Simulation summary

vdW-DF3-opt2 run on Ag3 Ba4 Ge20 (space group Pm-3n, #223) finished: mean atomic volume = 23.9 Å^3/atom; vs expt.: volume 23.59 Å³/atom (diffraction)